Computed values

| formula | space group | functional | remark | result | observed |
|---|---|---|---|---|---|
| inverse spinel magnesium ferrite | Imma, orthorhombic | r²SCAN | - | ΔHf -2.09 eV per atom | MgFe2O4 (magnesioferrite, Fd-3m): formation enthalpy = -1440 kJ/mol (298 K) |
| molybdenum(III) bromide | Pmmn, orthorhombic | revTPSS | it relaxed far from the starting structure | atomic volume 45.3 Å³ per atom | volume = 28.70 Å³/atom (298 K, diffraction) |
| half-Heusler hafnium nickel stannide | - | PBE+D3 | - | bulk modulus B0 136 GPa | - |
| B1 Fe2 O12 P3 | P63/m, hexagonal | r²SCAN0 | in its own antiferromagnetic order | magnetic moment 0.00 μ_B/atom | - |
| SrMgSnSe4 | Fdd2 | vdW-DF3-opt2 | - | ΔHf -1.11 eV per atom | - |
| La-Ni compound LaNi | Cmcm, orthorhombic | vdW-DF2 | - | a-axis lattice constant 3.961 angstrom; unit-cell edge length b 11.266 angstrom; unit cell dimension c 4.535 angstrom | a = 3.907, b = 10.81, c = 4.396 Å (on the paper's own axes) |
| Ce1 Cl1 Mo1 O4 | Pc, monoclinic | BLYP | - | Ce spin moment 0.91 μ_B; Mo spin moment 0.03 μ_B | - |
| hcp zinc metal | - | PET-OMAD, harmonic, on a structure that the potential relaxed and DFT didn't | the same as without the splitting, since it has no polar mode | highest zone-center phonon frequency with LO-TO splitting 159 1/cm | - |
| chalcopyrite silver thioaluminate | I-42d, tetragonal | vdW-DF-cx | - | atomic volume 20.9 Å³ per atom | volume = 20.80 Å³/atom (diffraction) |
| RuGa2 | Fddd | SCAN | - | theoretical min. direct gap 1.25 eV | - |
| barium copper sulfide fluoride | P4/nmm, tetragonal | HSEsol | - | theoretical min. direct gap 2.68 eV | band gap = 3.2 eV (optical measurement) |
| α-BiB3O6 | C2 | PBE0 | - | elastic constant C33 128 GPa; elastic constant C44 9.6 GPa; elastic constant C66 70.8 GPa | - |
| half-Heusler titanium nickel stannide | - | B3LYP | - | a-axis lattice constant 5.954 angstrom | a = 5.939 Å (powder XRD) |
| NaB15 | Imma | r²SCAN0 | - | a-axis lattice constant 5.822 angstrom; unit-cell edge length b 10.229 angstrom; unit cell dimension c 8.397 angstrom | a = 5.847, b = 10.298, c = 8.415 Å (diffraction, on the paper's own axes) |
| δ-NbNi3 | - | HSE | - | ΔHf -0.22 eV per atom | formation enthalpy = -0.3296 eV/atom (powder, calorimetry) |
| zircon lutetium vanadate | - | BLYP | - | ΔHf -3.15 eV per atom | - |
| dysprosium orthovanadate | I41/amd, tetragonal | B3LYP | - | atomic volume 13.6 Å³ per atom | volume = 13.42 Å³/atom (diffraction) |
| trimanganese silicide | Fm-3m, cubic | SCAN | - | Mn spin moment 2.97 μ_B | ordered moment = 2 μB (Heusler type, for Mn, Mn I site, approximate) |
| barium boride | Pm-3m, cubic | vdW-DF3-opt2 | - | bulk modulus B0 151 GPa | - |
| RbCaF3 | Pm-3m | optB88-vdW | - | ΔHf -3.71 eV per atom | - |
| Cr5Si3 | I4/mcm | BEEF-vdW | - | a-axis lattice constant 9.076 angstrom; unit cell dimension c 4.576 angstrom | a = 9.17, c = 4.636 Å (tetragonal, X-ray diffraction) |
| zircon gadolinium orthovanadate | - | rev-vdW-DF2 | - | atomic volume 13.8 Å³ per atom | volume = 13.63 Å³/atom (diffraction) |
| lacunar spinel GaV4Se8 | F-43m, cubic | GGA-PBEsol | - | a-axis lattice constant 10.053 angstrom | a = 10.141 Å (cubic lacunar spinel, powder, 300 K, x-ray diffraction) |
| CsCl-type IrAl | - | MS2 | - | a-axis lattice constant 2.985 angstrom | a = 2.988 Å (B2, Ir-rich, nominal 49 at.% Al, ingot alloy, XRD) |
| trirhenium nonachloride | R-3m, rhombohedral | r²SCANh | - | atomic volume 27.6 Å³ per atom | volume = 26.13 Å³/atom (diffraction) |
| Ca2 H2 Mg5 O24 Si8 | C2/m, monoclinic | GGA-PBEsol | - | atomic volume 11.1 Å³ per atom | volume = 11.03 Å³/atom (diffraction) |
| I6 Pb5 S2 | C2/m, monoclinic | revTPSS | - | ΔHf -0.60 eV per atom | - |
| ε-tellurium(IV) iodide | - | r²SCAN+D3 | - | a-axis lattice constant 16.996 angstrom; unit cell dimension c 11.859 angstrom | a = 16.12, c = 11.2 Å (tetragonal, X-ray diffraction) |
| vacancy-ordered double perovskite cesium hexabromotellurate(IV) | - | r²SCAN+rVV10, corrected for spin-orbit coupling | - | ΔHf -1.25 eV per atom | - |
| spinel tritin tetranitride | - | BLYP | - | elastic constant C33 215 GPa; elastic constant C44 117 GPa; elastic constant C66 117 GPa | - |
| chalcopyrite copper indium disulfide | I-42d, tetragonal | revPBE+D3 | - | atomic volume 20.7 Å³ per atom | volume = 21.04 Å³/atom (diffraction) |
| dilithium metasilicate | Cmc21, orthorhombic | GGA-PBEsol | - | theoretical min. direct gap 5.48 eV | - |